Crystal	Space group	System	Method	Remark	Result	experimental value
RuCd2	I4/mcm	on the lattice of RuSn2	GAM	-	electronic density of states near the Fermi level (within about 0.4 eV) 0.869 states/eV per atom	-
orthorhombic Ag4 In3 La2 Zn1	Amm2	strained +6.75% in shear between [100] and [010]	LDA	-	electronic density of states near the Fermi level (within about 0.2 eV) 0.679 states/eV per atom	-
tetragonal Sb4 Y2 Zn1	P-4m2	-	WC	-	volume per atom 25.2 Å³/atom	-
cubic Co4 Nb1 Ni1	F-43m	-	PET-OMat-S (machine-learned potential)	-	bulk modulus 185 GPa	-
trigonal Cd1 Cl6 Rb1 Tl1	P312	-	LDA	doubtful: it relaxed to a cell whose proportions differ from the given one's by over 8%	elastic Debye temperature θD 133.7 K	-
rhombohedral Bi2 Na1 O6 Sc1	R3	+1.5% (0001) biaxial strain	HSE06	-	theoretical energy band gap 1.62 eV	-
ZnHgSe2	P3m1	-	PBEsol	-	arithmetic mean of the Voigt and Reuss shear moduli 18.50 GPa; Young's modulus (Voigt–Reuss–Hill average) 49.99 GPa; single-crystal elastic constant C11 76.95 GPa; single-crystal elastic constant C12 43.53 GPa; single-crystal elastic constant C13 39.66 GPa; single-crystal elastic constant C33 106.2 GPa	-
tetragonal C4 Cd1 Hg1 N4 S4	I-4	-	r2SCAN+D3(BJ)-ATM	-	theoretical energy band gap 2.85 eV	band gap = 3.27 eV
trigonal Mg1 O6 Zn5	P-3m1	-	HSE06	-	theoretical minimum vertical band gap 3.143 eV	-
monoclinic Cl5 Cs1 Mg2	C2	-	PET-OMat-S (machine-learned potential)	-	enthalpy of formation -2.04 eV/atom	-
monoclinic Cl4 F2 Na2 Sn1	C2/m	-	PBEsol	-	CBM effective mass 0.60 m_0	-
Ta2NbRu2Cu	P4mm	-	PBEsol	-	lowest optical-branch frequency at the BZ center (negative for an imaginary mode) 76.93 cm^-1	-
rhombohedral As4 Ga1 P1 Sb4	R3m	at the lattice parameters of In₄GaPAs₄	r²SCAN	-	electronic density of states near the Fermi level (within about 0.2 eV) 0.451 states/eV per atom	-
monoclinic ordered ZnS₀.₂₅Te₀.₇₅	Cm	-	r²SCAN	-	enthalpy of formation -0.63 eV/atom	-
cubic red copper oxide	Pn-3m	under biaxial strain of +3% in the (110) plane, other dimensions fixed	PBE0	-	theoretical energy band gap 2.62 eV	unstrained Cu2O (Pn-3m): band gap = 2.2 eV (direct)
tetragonal Br4 Cs1 H2 Rb1	I422	-	vdW-DF3-opt2	-	arithmetic mean of the Voigt and Reuss shear moduli 5.35 GPa; Young's modulus (Voigt–Reuss–Hill average) 14.13 GPa; single-crystal elastic constant C11 21.75 GPa; single-crystal elastic constant C12 13.03 GPa; single-crystal elastic constant C13 9.26 GPa	-
Mg3ZnSeTe3	Cm	+1.5% biaxial strain in the (100) plane	HSE06	-	volume per atom 31.3 Å³/atom	-
tetragonal Ir1 Sn2	I4/mcm	-	PBEsol	-	electronic density of states near the Fermi level (within about 0.2 eV) 0.351 states/eV per atom; ΔE (vs. Fm-3m phase) 45.16 meV/atom	-
cubic Cu3 S4 Sb1	P-43m	-	TM	-	electronic density of states near the Fermi level (within about 0.2 eV) 0.236 states/eV per atom	-
tetragonal Co2 Hf1 Si2	I4/mmm	+1.5% (100) biaxial strain	r²SCAN	-	electronic density of states near the Fermi level (within about 0.2 eV) 0.423 states/eV per atom; strain energy per atom 6.700 meV/atom; average in-plane normal stress (+ tensile, − compressive) 5.405 GPa	-
tetragonal Ag2 Ga1 Lu1 S4	I-4	-	HSE06	-	enthalpy of formation -0.98 eV/atom	-
MgAgZn	I4mm	on the lattice of MgRhZn	HISS	doubtful: the k-mesh, or the interpolation on it, may be too coarse	electronic density of states near the Fermi level (within about 0.2 eV) 0.225 states/eV per atom; average vF 11.36 10⁵ m/s	-
tetragonal Hf1 Pd6 Zn1	P4/mmm	-	HSE06	-	enthalpy of formation -0.77 eV/atom	-
tetragonal Ca1 Ir2 Ti2	I4/mmm	under 2.5 GPa pressure	PBEsol	-	lowest optical-branch frequency at the BZ center (negative for an imaginary mode) 111.0 cm^-1	-
tetragonal C1 Ge1 La1 Si1 W2	P4mm	-	HISS+SOC	-	electronic density of states near the Fermi level (within about 0.4 eV) 0.255 states/eV per atom; mixing energy relative to LaW₂Si₂C and LaW₂Ge₂C in the P4/mmm structure -8.425 meV/atom	-
hexagonal Mo1 Rh5	P-62m	at the lattice parameters of MoPd₅	r²SCAN	-	phonon-limited basal-plane resistivity at room temperature 28.31 micro-ohm cm; phonon resistivity ρph parallel to c at room temperature 17.46 micro-ohm cm; EPC constant λ 0.470; mean free path le of conduction electrons at room temperature 4.056 nm	-
monoclinic Br4 In1 Na2 Tl1	P2/m	under uniaxial strain of -3% in the [100] direction	HSE06	-	largest Br–ligand distance in the first coordination shell 3.338 angstrom; ⟨ε⊥⟩ 0.969 %	-
hexagonal Ge1 Ni3	P6₃/mmc	under uniaxial strain of +2.4% in the [1-100] direction	r2SCAN-L	-	volume per atom 11.4 Å³/atom	-
In2SnSb	R3m	-	LDA	-	electronic density of states near the Fermi level (within about 0.2 eV) 0.462 states/eV per atom; average vF 7.775 10⁵ m/s	-
MnP-type platinum monosilicide	-	under uniaxial strain of +1% in the [001] direction	PBEsol	-	electronic density of states near the Fermi level (within about 0.2 eV) 0.242 states/eV per atom; strain energy per atom 0.999 meV/atom; uniaxial normal stress (compression negative) 1.996 GPa	-
orthorhombic Au3 In1	Pmmn	under uniaxial strain of -1% in the [001] direction	PBEsol	doubtful	strain energy per atom 0.518 meV/atom	-
tetragonal B3 C1 Mn8	P422	-	r²SCAN	-	electronic density of states near the Fermi level (within about 0.4 eV) 1.009 states/eV per atom	-